Calculated properties

[r2SCAN] zircon LuVO₄, substitutional strontium on the lutetium site (Sr(Lu)), 1 in 6: lattice constant a = 7.092 Å, lattice constant c = 6.268 Å, mean distance from the doped site to its 8 nearest neighbours = 2.470 Å, change in volume per atom = 3.050 %
[r2SCAN] KAuSe [Cmcm], substitutional zinc on the gold site (Zn(Au)), 1 in 8: lattice constant a = 6.522 Å, lattice constant b = 8.276 Å, lattice constant c = 6.626 Å, mean distance from the doped site to its 2 nearest neighbours = 2.481 Å, change in volume per atom = -0.682 %
[r2SCAN] Sc₄Cu₂ZnAl [R-3m]: lattice constant a = 4.674 Å, lattice constant c = 22.90 Å
[HSE06] MnTiF₆ [Fm-3m]: lattice constant a = 7.953 Å
[r2SCAN] Cu2ZnSnSSe3 [P1]: lattice constant a = 5.626 Å, lattice constant b = 5.629 Å, lattice constant c = 6.872 Å
[r2SCAN] MgPb₃S₂Se₂ [Pmm2]: lattice constant a = 4.143 Å, lattice constant b = 5.961 Å, lattice constant c = 8.447 Å
[r2SCAN] Hg₄SSe₂Te [Pmm2], substitutional aluminum on the mercury site (Al(Hg)) (next to 2 Se and 2 Te), 1 in 16: lattice constant a = 4.398 Å, lattice constant b = 8.745 Å, lattice constant c = 6.211 Å, mean distance from the doped site to its 4 nearest neighbours = 2.535 Å, change in volume per atom = -0.347 %
[r2SCAN] Be₂Nb₃ [P4/mbm], substitutional molybdenum on the niobium site (Mo(Nb)) (12-fold site), 1 in 18: lattice constant a = 6.487 Å, lattice constant c = 3.359 Å, mean distance from the doped site to its 12 nearest neighbours = 2.788 Å, change in volume per atom = -0.736 %
[r2SCAN] SnGeSi₁₀ [Pmm2], substitutional bismuth on the tin site (Bi(Sn)), 1 in 4: lattice constant a = 3.925 Å, lattice constant b = 3.933 Å, lattice constant c = 16.69 Å, mean distance from the doped site to its 4 nearest neighbours = 2.654 Å, change in volume per atom = 0.274 %
[r2SCAN] CuAu-ordered CuInS2 [P-4m2], Sb substituting for In, 6.25% Sb: lattice constant a = 3.942 Å, lattice constant c = 5.498 Å, mean distance from the doped site to its 4 nearest neighbours = 2.649 Å, change in volume per atom = 0.676 %
[HSE06] sigma-Ni₂P₂O₇ (remark: not the ground state): lattice constant a = 4.477 Å, lattice constant b = 9.915 Å, lattice constant c = 5.221 Å, density = 4.210 g/cm³, mean distance to the nearest neighbour = 1.616 Å, β of the conventional cell = 97.45 °; vs experimental value: a = 4.475, c = 5.212 Å (diffraction, on the paper's own axes); Ni2P2O7 (β, C2/m): density = 4.1698 g/cm³ (single crystal, 853 K, X-ray density, high-temperature Weissenberg X-ray)
[PBEsol] Tl₃CdBi [P2₁/m] (remark: doubtful: the k-mesh, or the interpolation on it, may be too coarse): lattice constant a = 5.244 Å, lattice constant b = 5.053 Å, lattice constant c = 10.86 Å, mean distance to the nearest neighbour = 3.234 Å, β of the conventional cell = 103.6 °